DFT results

MACE-MPA-0 (machine-learned potential) predicts that BaCu2InS2Se2 (Fmm2) has a volume of 24.8 Å³ per atom.

r2SCAN predicts that IrO6PoRb (P312) has a volume of 17.8 Å³ per atom.

r2SCAN gives Al6CoRh2Ru3 (Cmmm) a volume of 13.0 Å³ per atom.

PBEsol predicts that AlAu2 (Cmc2_1) has a volume of 16.5 Å³ per atom.

r2SCAN+D3(BJ)+SOC gives Bi2F12Zn (P-1) a volume of 13.6 Å³ per atom.

LDA gives AuSiY (Cmc2_1) (remark: doubtful: it relaxed to a cell whose proportions differ from the given one's by over 8%) a volume of 19.2 Å³ per atom. In experiments on AuSiY (P63mc), the volume is 20.03 Å³/atom (diffraction).

vdW-DF2 predicts that AuV5 (P2/m) has a volume of 14.9 Å³ per atom.

HSE06+D3 predicts that InS3Sb (C2/m) has a volume of 24.5 Å³ per atom.

MACE-MPA-0 (machine-learned potential) gives CSi7 (I-42m) a volume of 17.3 Å³ per atom.

r2SCAN gives Ac2BrILa4O8 (I4/mmm) a volume of 21.3 Å³ per atom.

HSE06 predicts that Hg2MgSe4Zn (I-4) has a volume of 27.0 Å³ per atom.

rVV10 gives CSi (R3m) a volume of 14.4 Å³ per atom. Experimentally, CSi (P3m1) has a volume of 10.33 Å³/atom (diffraction).

PBEsol gives Cu8Fe (I4/mmm) (remark: not the ground state) a volume of 11.4 Å³ per atom.

PBEsol gives Hf5Si6Ti (C2) a volume of 16.3 Å³ per atom.

PET-OMat-S+D3(BJ) (machine-learned potential) predicts that tetragonal Cl3CsSr has a volume of 35.2 Å³ per atom.

AFQMC predicts that Li2O (Fm-3m) has a volume of 8.0 Å³ per atom. In experiments on Li2O (Fm-3m), the volume is 8.19 Å³/atom (diffraction).

HSE06 gives Al3InPSb3 (Pm) a volume of 28.2 Å³ per atom.

SevenNet-l3i5 (machine-learned potential) predicts that CuGaO2 (Cmcm) has a volume of 11.4 Å³ per atom. In experiments on CuGaO2 (R-3m), the volume is 11.32 Å³/atom (diffraction).

GAM gives O4ScV (Cmcm) a volume of 13.5 Å³ per atom. In the lab, O4ScV (I41/amd) shows a volume of 11.79 Å³/atom (296 K, diffraction).

PET-MAD-S 1.6 (machine-learned potential) gives Ca3CuGa3Sn2 (P-62m) a volume of 22.7 Å³ per atom.

HSE06 predicts that CdHg6SeTe6 (Imm2) has a volume of 34.4 Å³ per atom.

r2SCAN predicts that Ca2FeP2Ru3Si2 (C2) has a volume of 15.9 Å³ per atom.

rVV10 predicts that HfS2Se2Zr (Cm) has a volume of 24.5 Å³ per atom.

PET-OMAD-S (machine-learned potential) predicts that Au4InPd2Sn7 (P1) has a volume of 22.5 Å³ per atom.